DFT results

## SrMgCu2Si2 (space group P-3m1)
r2SCAN meta-GGA results
DOS within ~0.2 eV of E_F: 0.388 states/eV per atom

## TiCrIr6 (space group P4/mmm)
r2SCAN meta-GGA results
DOS within ~0.4 eV of E_F: 0.731 states/eV per atom
spin polarization near the Fermi level: 27.61 %
largest local magnetic moment (spin contribution): 2.192 Bohr magnetons

## Cs2Na2HgAs2 (space group R-3m)
PET-MAD-S 1.6 (machine-learned potential) results
lowest zone-center optical phonon frequency (negative if imaginary): 26.36 1/cm

## Ag2SiTe3 (space group P21/c)
DFT (PBEsol) results
lowest zone-center optical phonon frequency (negative if imaginary): 28.35 1/cm

## TiCu2 (space group P4/nmm)
HSE06 hybrid DFT results
remark: doubtful: it includes the strain energy of another functional's geometry
E_form: 0.0 eV/atom

## HfNi6Sn (space group P4/mmm)
DFT (PBEsol) results
DOS within ~0.2 eV of E_F: 0.343 states/eV per atom
G_VRH: 94.30 GPa
E_VRH: 243.8 GPa
C11: 288.7 GPa
C12: 148.4 GPa
C13: 152.1 GPa

## 2H-InAs
r2SCAN meta-GGA results
remark: without LO-TO splitting
highest phonon wavenumber at q = 0 (without LO–TO splitting): 212 1/cm
measured: InAs (P63mc): highest zone-centre phonon = 217.2 cm⁻¹ (nanostructure, 78 K, Raman scattering)

## 8H-SiC (space group P63mc), +1.5% uniaxial strain along [1-100]
r2SCAN meta-GGA results
a: 3.111 Å
lattice parameter c: 20.11 Å
mass density: 3.187 g/cm3
avg. NN distance r_NN: 1.889 Å
shortest Si–neighbor distance in the first coordination shell: 1.888 Å
distance from silicon to the furthest atom in its first coordination sphere: 1.904 Å
measured: unstrained SiC (6H, P63mc): density = 3.21 g/cm³; unstrained SiC (8H, P63mc): a = 3.079, c = 20.147 Å

## HgZnSn2Sb4 (space group I-4), +4.5% shear strain between [110] and [001]
DFT (PBEsol) results
remark: without LO-TO splitting
highest phonon wavenumber at q = 0 (without LO–TO splitting): 189 1/cm

## Mg3AlN3 (space group P4/mmm)
DFT (PBEsol) results
bulk modulus: 106 GPa

## LiCd2AlSe4 (space group I-42m)
N12 results
lowest zone-center optical phonon frequency (negative if imaginary): 55.05 1/cm
average ε_∞: 5.925
direction-averaged n(0): 2.434

## MnAl4 (space group Im-3m)
PET-OMat-S (machine-learned potential) results
volume per atom: 18 Å^3/atom

## Zr4V4SnGe3 (space group I4mm)
DFT (PBEsol) results
longitudinal wave speed c_L in a polycrystal: 5.615 km s⁻¹
isotropic aggregate V_S: 2.821 km s⁻¹
elastic-constant Debye temperature T_D: 365.6 K

## MgZn4SeTe4 (space group R3m), at 2 GPa
DD-RSH-CAM results
calculated minimum direct band gap: 2.180 eV

## anatase TiO2 (space group I41/amd), -0.8% biaxial strain in the (001) plane
PET-OMat-S (machine-learned potential) results
volume per atom: 12 Å^3/atom
measured: unstrained TiO2 (I41/amd): volume = 11.35 Å³/atom (298 K, diffraction)

## Ga2Al2PBi3 (space group Amm2)
TASK results
DOS within ~0.2 eV of E_F: 0.029 states/eV per atom

## NiCu2Sn2 (space group P-6m2), +2.4% shear strain between [1-100] and [0001]
r2SCAN meta-GGA results
remark: without LO-TO splitting
highest phonon wavenumber at q = 0 (without LO–TO splitting): 244 1/cm

## CsInBr3 (space group Imm2)
r2SCAN meta-GGA results
remark: without LO-TO splitting
highest phonon wavenumber at q = 0 (without LO–TO splitting): 230 1/cm

## Fe3CoMn2 (space group P4/mmm), at 2.5 GPa
DFT (PBEsol) results
remark: doubtful
a: 2.430 Å
lattice parameter c: 10.39 Å
mass density: 9.103 g/cm3
avg. NN distance r_NN: 2.429 Å
shortest Fe–neighbor distance in the first coordination shell: 2.427 Å
distance from iron to the furthest atom in its first coordination sphere: 2.451 Å

## Mg2Pb2SSe3 (space group P3m1)
r2SCAN meta-GGA results
electron effective mass m*: 0.67 m_0

## BeAg2SnTe4 (space group I-42m)
PET-OMAD-S (machine-learned potential) results
lowest zone-center optical phonon frequency (negative if imaginary): 41.64 1/cm

## Cs2ScInBr6 (space group R-3)
HSE06 hybrid DFT results
calculated bandgap: 3.3 eV

## MgCd2ZnTe4 (space group I-4)
DFT (PBEsol) results
remark: doubtful
static dielectric constant κ: 11

## PbB2HfS6 (space group R-3)
HSE06 hybrid DFT results
volume per atom: 22 Å^3/atom

## SrCaOTe (space group P63mc)
r²SCAN+D3(BJ)-ATM results
E_form: -2.3 eV/atom

## Al2PSb (space group Pmc21), at 2 GPa
DFT (PBEsol) results
volume per atom: 24 Å^3/atom

## SrAg2GaSn (space group I4mm)
DFT (PBEsol) results
bulk modulus: 62 GPa

## WPt4Al3 (space group P4/mmm)
r²SCAN+SOC results
DOS within ~0.2 eV of E_F: 0.477 states/eV per atom

## CoTeI (space group Pmmn), at 2 GPa
r2SCAN meta-GGA results
DOS within ~0.2 eV of E_F: 0.373 states/eV per atom

## YSc2InN4 (space group I4/mmm)
DFT (PBEsol) results
G_VRH: 122.2 GPa
E_VRH: 301.8 GPa
C11: 342.1 GPa
C12: 100.2 GPa
C13: 120.2 GPa

## TiPtGe (space group P-6m2)
DFT (PBEsol) results
volume per atom: 15 Å^3/atom

## Ba2SrO3 (space group Immm)
r²SCAN+D4 results
E_form: -2.9 eV/atom